Computed values

Within DFT (PBEsol), K2CdO2 (Pbcn) is found to have a volume of 18.8 Å³/atom. Measurements on it find a volume of 19.20 Å³/atom (diffraction).
Au₄Ag₂Cd₂Sn (C2/m, monoclinic) was studied in PET-OMat-S (machine-learned potential), where its volume equals 19.9 Å³/atom.
ordered Hf₀.₅Zr₀.₅Ge (Pmc2₁, orthorhombic) was studied in DFT (PBEsol), where its volume equals 18.1 Å³/atom.
Ti₅In (Cmmm, orthorhombic) was studied in DFT (PBEsol), where its volume equals 17.3 Å³/atom.
Within DFT (r2SCAN), TiRu₆Si₅ (Cmmm, orthorhombic) is found to have a volume of 12.6 Å³/atom.
Within DFT (r2SCAN), ordered Cs₀.₅Rb₀.₅CaH₃ (Fm3̄m, cubic) is found to have a volume of 19.0 Å³/atom.
Within PBEsol+D3, La₂SiBr₂ (C2/m, monoclinic) is found to have a volume of 31.1 Å³/atom.
Ca₂Ag (P6̄2m, hexagonal) was studied in PET-OMat-S (machine-learned potential), where its volume equals 31.0 Å³/atom.
Within DFT (PBEsol), Ru₂NiAl₂ (I4mm, tetragonal) is found to have a volume of 12.7 Å³/atom.
Within EAM (force field), ZrNi2Al5 (I4/mmm) (remark: doubtful: it relaxed to a cell whose proportions differ from the given one's by over 8%) is found to have a volume of 16.0 Å³/atom.
BaLaAgS₃ (P2₁/m, monoclinic) was studied in MACE-MPA-0 (machine-learned potential), where its volume equals 25.8 Å³/atom.
Within DFT (PBEsol), HfAuZn4 (Cmmm) is found to have a volume of 15.5 Å³/atom.
Sn3SiSe6O2 (C222) was studied in MACE-MPA-0 (machine-learned potential), where its volume equals 22.2 Å³/atom.
Within PET-OMat-S (machine-learned potential), Lu2Cr2CSi2 (Fmmm) is found to have a volume of 15.5 Å³/atom.
LuZrCoNiAl (Pmm2, orthorhombic) was studied in DFT (PBEsol), where its volume equals 16.3 Å³/atom.
SrLaAgIn (F4̄3m, cubic) was studied in DFT (r2SCAN), where its volume equals 30.4 Å³/atom.